Simulation summary

[r²SCAN+rVV10] chalcopyrite AGS (space group I-42d, no. 122), (110)-oriented surface: VBM depth below vacuum = 6.27 eV
[r²SCAN+rVV10] Sr2PaN3 (space group C2/m): net magnetization = 0.00 μ_B/atom
[r²SCAN] ThAs2 (space group Pnma): crystal density = 8.71 g cm⁻³, formation energy with respect to competing phases = -13 meV/atom, atomization energy per atom = 5.12 eV atom⁻¹, total density of states (TDOS) at EF = 0.06 per eV per atom
[r²SCAN+rVV10] Tl2WO4 (space group C2221): modulus of rigidity = 11 GPa, Young's modulus E = 28 GPa
[r²SCAN+rVV10] tetragonal Ba2SiAs4 (space group I-42d, no. 122): E_form = -0.92 eV atom⁻¹
[r²SCAN+U] orthorhombic VUO5 (space group Pbcm, no. 57): V/N = 13.2 Å³ per atom; vs measured: volume = 13.01 Å³/atom (diffraction)
[r²SCAN] orthorhombic Ir3Zr3SiP2 (space group Pnma, no. 62): B0 = 227 GPa
[r²SCAN] Ta3Ni7Sb2 (space group P-4m2): theoretical band-gap energy = 0.00 eV